DFT results

At the PW91 level, C_N[0] (next to 5 Hf and 1 Ti) in Hf3TiC2N2 (P4mm, #99) (32 atoms per supercell, pure elements as reference) (remark: doubtful: it includes the strain energy of another functional's geometry) shows a defect formation energy of 1.6 eV. At the DFT-r2SCAN level, CdSnO3 (C2/m, #12) shows a theoretical electronic band gap of 1.1 eV. In the lab, CdSnO3 (Pnma) shows a band gap of 3.0 eV (powder). According to DFT-PBE, Sn substituting for In in In4Sb3As (P-43m) (12.5% Sn) has a theoretical E_gap (HOMO-LUMO) of 0.000 eV. According to DFT-PBE, NiAs-type TiS has an average DOS within approximately ±0.2 eV of the Fermi level of 0.567 states/eV per atom and an average band velocity magnitude at E_F of 2.823 10⁵ m/s. According to vdW-DF-cx, V_O[0] (site 1 of 2) in SrPbGe2O6 (P4/mmm, #123) (30 atoms per supercell, pure elements as reference) (remark: doubtful: it includes the strain energy of another functional's geometry) has a defect formation energy of 3.8 eV. At the DFT-r2SCAN level, La_Ba in rock-salt BaS (Fm-3m, #225) (x_La = 25%) shows a lattice parameter a of 6.264 Å, an average of the 6 shortest interatomic distances from the doping site of 3.132 Å and a volume change per atom of -7.206 %. According to DFT-PBE, Pt3Te5Se (R3, #146) (remark: doubtful) has an average DOS within approximately ±0.4 eV of the Fermi level of 0.406 states/eV per atom. At the revPBE level, NbMoS4 (P-6m2, #187) (with +3% equibiaxial strain applied parallel to (0001)) (remark: doubtful) shows an average DOS within approximately ±0.4 eV of the Fermi level of 0.381 states/eV per atom. According to DFT-PBE, the (11-20) surface of InGaAl2P4 (P3m1) (5.9 Å film) (remark: doubtful: it includes the strain energy of another functional's geometry) has an E_surf of 0.7 J m⁻². At the DFT-PBE level, orthorhombic Sr2Si(010) (Pnma, #62) (thickness t = 5.2 Å) shows an E_surf of 0.4 J m⁻². At the r²SCAN0 level, SrCu2S2 (I4/mmm, #139) shows a theoretical minimum direct band gap of 2.919 eV. At the revPBE level, WTiO4(100) (Imm2, #44) (thickness t = 4.0 Å) shows a CBM depth below vacuum of 3.7 eV. According to DFT-PBE, N_O in anatase TiO2 (I41/amd, #141) (25% N doping, +2.4% biaxial strain in the (001) plane) has a total magnetic moment per cell of 1 μB. According to HSE06@PBE, w-BN(11-20) (P63mc, #186) (thickness t = 5.1 Å) has a CBM depth below vacuum of 2.0 eV. When BN (cubic, F-43m) is measured, the electron affinity is -0.3 eV. According to rev-vdW-DF2, a freestanding sheet of WS3 (P4/ncc, #130) (1 ML) has a formation energy from the elements of -0.3 eV/atom. At the DFT (LDA) level, Zn3SSeTe (P3m1, #156) shows a theoretical E_gap (HOMO-LUMO) of 0.112 eV. At the LAK level, Zn4SSeTe2 (P3m1) shows a theoretical largest gap near E_F of 1.063 eV and a theoretical E_gap (HOMO-LUMO) of 1.063 eV. According to DFT-PBEsol, a freestanding sheet of BP has a theoretical electronic band gap of 0.9 eV. At the LDA+SOC level, a (11-20)-oriented slab of HfSe (with a thickness of about 9 Å) shows an E_vac − E_F of 3.8 eV. At the DFT-PBEsol level, TaMoCN(11-20) (P3m1, #156) (thickness t = 4.4 Å) shows an E_surf of 3.1 J m⁻². According to DFT-HSE06, a (0001)-oriented slab of Sb (roughly 15 Å in thickness, outermost Sb sites occupied by Ge) (remark: doubtful: this k-mesh is coarse for a metal) has an E_vac − E_F of 4.7 eV. According to DFT-PBE, D022 TiAl3 (I4/mmm) (remark: doubtful: it includes the strain energy of another functional's geometry) has a formation energy from the elements of -0.4 eV/atom. Experimentally, TiAl3 (I4/mmm) has a formation enthalpy of -34 kcal/mol. According to DFT-PBE, ordered Hf0.5Ti0.5S2(010) (Pc, #7) (thickness t = 18.6 Å) has a theoretical electronic band gap of 0.7 eV. According to DFT-PBEsol, ordered Hg0.5Zn0.5Te(11-20) (R3m, #160) (thickness t = 4.4 Å) has a mean nearest-neighbour (NN) spacing of 2.615 Å, a film thickness (nucleus to nucleus) of 2.925 Å and a minimum atomic pair distance r_min of 2.559 Å.